Simulation summary

We ran DD-r2SCANH with spin-orbit coupling on Ag2InAlSe4 (I-4) and found that its computed energy band gap is 1.8 eV.
We ran PBE on HfBe₅ (P6/mmm, hexagonal) and found that its computed energy band gap is 0.0 eV.
We ran mBJ on NiCN₂ (P6₃/mmc, hexagonal) and found that its mBJ-calculated energy gap Eg is 3.35 eV.
We ran PBE on Sc₂RuAl (P4/mmm, tetragonal) and found that its volumetric mass density is 5.01 g/cm^3, its crystal binding energy relative to isolated atoms is 5.18 eV per atom and its density of states at the Fermi level is 0.42 per eV per atom.
We ran r2SCAN+rVV10 on Rb2Ag2SnTe4 (P2/c) and found that its atomic volume is 34 Å3/atom.
When TmCuAl (P-62m) is calculated with r2SCAN (remark: 4f moments left out), the magnetic moment is 0.0 μB/atom. In the lab, TmCuAl (P-62m) shows a saturation moment per atom of 1.57 μB (Fe2P type, printed per rare-earth atom).
We ran r2SCAN+rVV10 on Ba₂MnO₃(OH) (P2₁, monoclinic) and found that its magnetic moment is 0.5 μB/atom.
When tetradymite (Bi₂Te₂S) (R3̄m, rhombohedral) is calculated with r2SCAN+rVV10, the E_form is -0.3 eV per atom.
When Fr₅Co₂O₇ (Fmmm, orthorhombic) is calculated with r2SCAN+U, the atomic volume is 27 Å3/atom.
When Ti₂Ta₃C₄S (P3̄m1, trigonal) is calculated with r2SCAN+rVV10, the E_form is -0.9 eV per atom.
We ran PBE on MgIn₂S₄ (I4̄, tetragonal) and found that its atomic volume is 26 Å3/atom. When MgIn2S4 (Fd-3m) is measured, the volume is 21.80 Å³/atom (diffraction).
We ran r2SCAN on AcPt₂ (I4₁/amd, tetragonal) and found that its B0 is 113 GPa, its modulus of elasticity in shear is 24 GPa and its Young's modulus of elasticity is 67 GPa.
When RbLi2TaO4 (Ama2) is calculated with r2SCAN, the atomic volume is 15 Å3/atom.
We ran a study of an altermagnet's splitting in HSE06 (with r2SCAN+U's k-mesh correction) on PdF2-type CoF₂ (remark: from a coarse k-mesh) and found that its average altermagnetic splitting ⟨ΔE⟩ from HSE06 is 0.016 eV.
When CuCrF₆ (P2₁/m, monoclinic) is calculated with r2SCAN+U, the magnetic moment is 0.0 μB/atom.
We ran r2SCAN on Ta₂CrB₆ (P6/mmm, hexagonal) and found that its largest site-resolved magnetic moment is 2.40 Bohr magnetons, its saturation magnetization is 0.36 T, its absolute spin polarisation at the Fermi level is 5 % and its energy change from FM to the most stable non-FM ordering is 14 meV per magnetic atom.